Computed values

compound	space group	case	method	remark	result	experiment
Sr5LaN4	No. 12	ε_biax = -0.5% in the (100) plane	r2SCAN	-	longest Sr bond length in the first coordination shell 2.782 Å	-
C13H11Br2N2Sb	Cm	at 8 GPa	HSE06	doubtful: the cell isn't fully relaxed	V/N 9.4 Å3/atom	C13H11Br2N2Sb (Cm) at ambient pressure: volume = 12.23 Å³/atom (120 K, diffraction)
Nd2InGa	No. 123	lattice parameters set to La2InGa values	PBEsol+SOC	-	largest local magnetic moment (spin contribution) 3.173 Bohr magnetons; max. abs. orbital moment on a single atom 1.893 Bohr magnetons	-
Ba8Te3SeH8	No. 12	-	N12	-	electron band mass 0.45 m₀	-